Task: estimate the r²SCAN result for Ge$_2$NbTa$_2$ (P4/mbm).
Answer: formation enthalpy -0.4 eV per atom

Task: estimate the optB88-vdW result for AlCoFe$_2$ (F$\bar{4}$3m) (remark: doubtful: it includes the strain energy of another functional's geometry).
Answer: formation enthalpy -0.3 eV per atom

Q: What does PBEsol give for ordered Zr$_{0.5}$Ti$_{0.5}$NiGe (R3m)?
A: The formation enthalpy is -0.8 eV per atom.

Q: What does r2SCAN+SOC give for HfSi$_2$Ti$_2$ (P4/mbm) (remark: doubtful: it includes the strain energy of another functional's geometry)?
A: The formation enthalpy is -0.8 eV per atom.

Q: What does r²SCAN give for BeNaP (P$\bar{6}$m2)?
A: The formation enthalpy is -0.6 eV per atom.

Task: estimate the PET-OMat-S (machine-learned potential) result for Ti10Zn8AlGa (I4/mmm).
Answer: formation enthalpy -0.3 eV per atom

Q: What does r2SCAN+rVV10 give for GeSb2SeTe3 (Pm)?
A: The formation enthalpy is -0.1 eV per atom.

Task: estimate the PET-OMAD-S (machine-learned potential) result for AuCaInMg (Cmc2$_1$).
Answer: formation enthalpy -0.6 eV per atom

Task: estimate the BEEF-vdW result for Hf$_2$TaTe$_6$ (C2/m) (remark: doubtful: it includes the strain energy of another functional's geometry).
Answer: formation enthalpy -0.6 eV per atom

Q: What does PET-OMAD-S (machine-learned potential) give for ordered NbPtS$_3$Te$_{0.5}$Se$_{0.5}$ (Cm) (remark: doubtful: it includes the strain energy of another functional's geometry)?
A: The formation enthalpy is -0.6 eV per atom.

Task: estimate the PBEsol result for Ti2PBi (P63/mmc).
Answer: formation enthalpy -0.8 eV per atom

Q: What does SevenNet-0 (machine-learned potential) give for Co$_{10}$CrW (Cm)?
A: The formation enthalpy is 0.0 eV per atom.

Q: What does PBEsol give for ordered Cd$_{0.75}$Hg$_{0.25}$S (Pmn2$_1$)?
A: The formation enthalpy is -0.5 eV per atom.

Task: estimate the LDA result for CuRu$_4$Zr$_5$ (P4/mmm) (remark: doubtful: it includes the strain energy of another functional's geometry).
Answer: formation enthalpy -0.5 eV per atom

Q: What does SevenNet-0 (machine-learned potential) give for La3YTe4O4 (C2)?
A: The formation enthalpy is -2.5 eV per atom.

Q: What does LDA give for Co3IrAl2Ga2 (Pmmm) (remark: doubtful: it includes the strain energy of another functional's geometry)?
A: The formation enthalpy is -0.5 eV per atom.

Task: estimate the SCAN+rVV10 result for RuCo3Ni3Zn (Fmm2) (remark: doubtful: it includes the strain energy of another functional's geometry).
Answer: formation enthalpy 0.0 eV per atom

Task: estimate the r2SCAN+D3(BJ)-ATM result for Ag9Cu (C2/m) (remark: doubtful: it includes the strain energy of another functional's geometry).
Answer: formation enthalpy 0.0 eV per atom

Task: estimate the PBEsol result for HfRuTi (Cmcm).
Answer: formation enthalpy -0.5 eV per atom

Q: What does LDA give for BaNiPb$_6$PtSr (Amm2) (remark: doubtful: it includes the strain energy of another functional's geometry)?
A: The formation enthalpy is -0.4 eV per atom.

Task: estimate the r²SCAN result for Mg2VI6 (P-31m) (remark: doubtful: it includes the strain energy of another functional's geometry).
Answer: formation enthalpy -1.3 eV per atom

Q: What does r2SCAN+rVV10 give for K$_2$NiO$_2$ (I4/mmm)?
A: The formation enthalpy is -1.3 eV per atom.

Task: estimate the MACE-MPA-0 (machine-learned potential) result for AuCo$_4$Cu$_3$Ni$_2$Pt$_6$ (P1).
Answer: formation enthalpy -0.1 eV per atom

Task: estimate the PET-MAD-S 1.6 (machine-learned potential) result for Ta4Nb5Rh (P4/mmm).
Answer: formation enthalpy -0.1 eV per atom

Task: estimate the SOGGA result for TiNbTa4Ni2Al16 (Fmm2) (remark: doubtful: it includes the strain energy of another functional's geometry).
Answer: formation enthalpy -0.2 eV per atom

Q: What does SCAN+rVV10 give for Au$_3$Cu$_2$Ge (P4/mmm) (remark: doubtful: it includes the strain energy of another functional's geometry)?
A: The formation enthalpy is 0.0 eV per atom.

Q: What does r2SCAN+rVV10 give for Pd2In (C2/m)?
A: The formation enthalpy is -0.6 eV per atom.
In the lab, Pd2In (Pnma) shows a formation enthalpy of -181.2 kJ/mol (powder, 320 K, liquid-tin solution calorimetry).

Q: What does HSE06 give for O$_2$SnV (R$\bar{3}$m) (remark: doubtful: it includes the strain energy of another functional's geometry)?
A: The formation enthalpy is -1.9 eV per atom.

Q: What does SevenNet-0 (machine-learned potential) give for Co$_2$MoRu$_{10}$Ta$_3$ (I4/mmm)?
A: The formation enthalpy is -0.1 eV per atom.

Task: estimate the BEEF-vdW result for MgSc4PtCu2 (R-3m) (remark: doubtful: it includes the strain energy of another functional's geometry).
Answer: formation enthalpy -0.4 eV per atom

Q: What does PET-OMAD-S (machine-learned potential) give for ordered BaIn$_{2.5}$Al$_{1.5}$ (P$\bar{4}$m2)?
A: The formation enthalpy is -0.3 eV per atom.

Q: What does PET-OMat-S (machine-learned potential) give for BiIn$_2$Sr (Pmmn)?
A: The formation enthalpy is -0.3 eV per atom.